Calculated properties

When monoclinic Co₃NiGe₈ (C2, No. 5) is calculated with r²SCAN, the volume is 14.2 Å³ per atom. When tetragonal Cu₈SiGe (P4/m, No. 83) is calculated with HSE, the volume is 12.3 Å³ per atom. We ran GGA-PBEsol on tetragonal BaBi₂ (I4₁/amd, No. 141) and found that its volume is 35.1 Å³ per atom. We ran r²SCAN on rhombohedral SrPb₂V₂O₈ (R3̄m, No. 166) and found that its volume is 14.4 Å³ per atom. We ran GGA-PBEsol on monoclinic dysprosium niobate (DyNbO₄) (C2/c, No. 15) and found that its volume is 12.1 Å³ per atom. We ran PET-OMat-S (machine-learned potential) on orthorhombic Au₄InSn₂Sb (Pmm2, No. 25) and found that its volume is 22.7 Å³ per atom. We ran r2SCAN+D3(BJ) on hexagonal Ni₂SnTe₂ (P6₃/mmc, No. 194) and found that its volume is 20.4 Å³ per atom. We ran MACE-MPA-0 (machine-learned potential) on monoclinic Co₂Cu₄Al (Cm, No. 8) and found that its volume is 11.9 Å³ per atom. When tetragonal Hg₂SeTe (P4̄m2, No. 115) is calculated with GGA-PBEsol, the volume is 31.6 Å³ per atom. We ran r2SCAN+rVV10 on SnGeTe2 (Cmcm) and found that its volume is 29.6 Å³ per atom. We ran GGA-PBEsol on orthorhombic stannic oxide (SnO₂) (Pnma, No. 62) and found that its volume is 13.7 Å³ per atom. As measured, SnO2 (P42/mnm) has a volume of 11.92 Å³/atom (diffraction). We ran r²SCAN on trigonal strontium zinc oxide (SrZnO₂) (P3₁21, No. 152) and found that its volume is 15.2 Å³ per atom. Measurements on SrZnO2 (Pnma) find a volume of 13.90 Å³/atom (diffraction). When hexagonal Zr₆Co₃RuSn₆ (P6̄, No. 174) is calculated with GGA-PBEsol, the volume is 18.8 Å³ per atom. When orthorhombic Mn₃Fe₆SiGe₂ (Immm, No. 71) is calculated with PET-OMat-S (machine-learned potential), the volume is 11.3 Å³ per atom. We ran r²SCAN on Ni4Zn (I4/m) and found that its volume is 10.9 Å³ per atom. When orthorhombic PtNi₂B (Cmcm, No. 63) is calculated with PET-OMat-S (machine-learned potential), the volume is 10.7 Å³ per atom. When tetragonal Ti₂IrCo₂NiAl₂ (P4̄m2, No. 115) is calculated with PET-OMat-S (machine-learned potential), the volume is 13.1 Å³ per atom. We ran GGA-PBEsol on orthorhombic Ba₂GaSe (Cmcm, No. 63) and found that its volume is 35.5 Å³ per atom. We ran MACE-MPA-0 (machine-learned potential) on monoclinic PdAg₄Sn (C2/m, No. 12) and found that its volume is 18.3 Å³ per atom. When cubic InGa₃Se₄ (Pm3̄m, No. 221) is calculated with GGA-PBEsol, the volume is 21.3 Å³ per atom. When Cr3Si-type triniobium aluminide is calculated with HISS, the volume is 17.2 Å³ per atom. When tetragonal Mg₂Sn₅ (P4/mbm, No. 127) is calculated with GGA-PBEsol, the volume is 25.0 Å³ per atom. When orthorhombic Sr₃InAlSi₂ (Imm2, No. 44) is calculated with r²SCAN, the volume is 29.0 Å³ per atom. We ran SevenNet-l3i5 (machine-learned potential) on cubic Pb₂AlBiO₆ (Fm3̄m, No. 225) and found that its volume is 13.3 Å³ per atom.